Calculated properties

Crystal & Symmetry & Case & Method & Remark & Result & observed \\
\hline
cadmium titanium carbide (CdTi$_2$C) & Cm & - & HSE06 hybrid DFT & - & calculated electronic band gap 0.00 eV & - \\
ordered Cd$_{0.8}$Mg$_{0.2}$S$_{0.8}$Se$_{0.2}$ & R3m & +2.4% biaxial strain in the (11-20) plane & HSE06 hybrid DFT & - & calculated electronic band gap 1.60 eV & - \\
w-boron nitride & - & - & MACE-MPA-0+D3(BJ) (machine-learned potential) & without LO-TO splitting & highest Γ-point phonon frequency 1096 cm⁻¹ & BN (hexagonal, AA' stacking, P63/mmc): highest zone-centre phonon = 1367 cm⁻¹ (infrared spectroscopy) \\
cobalt bismuth telluride (CoBiTe) & Pmn2$_1$ & - & BEEF-vdW & - & average volume per atom 23.2 Å3/atom & - \\
MgCd5S6 & Cm & -3.6% biaxial strain in the (010) plane & r2SCAN meta-GGA & - & lowest zone-center optical phonon frequency (negative if imaginary) 39.58 cm⁻¹; average high-frequency dielectric constant 5.162; long-wavelength index of refraction (isotropic average) 2.272 & - \\
LAO (LaAlO$_3$) & P2$_1$/m & - & DFT (PBEsol) & without LO-TO splitting & highest Γ-point phonon frequency 720 cm⁻¹ & - \\
ordered SnSe$_{0.5}$Te$_{0.5}$ & Pmm2 & - & PET-OMat-S (machine-learned potential) & - & average volume per atom 31.0 Å3/atom & - \\
ordered ZrSSe$_{0.5}$Te$_{0.5}$ & P3m1 & - & r²SCAN+D3(BJ) & - & average volume per atom 25.3 Å3/atom & - \\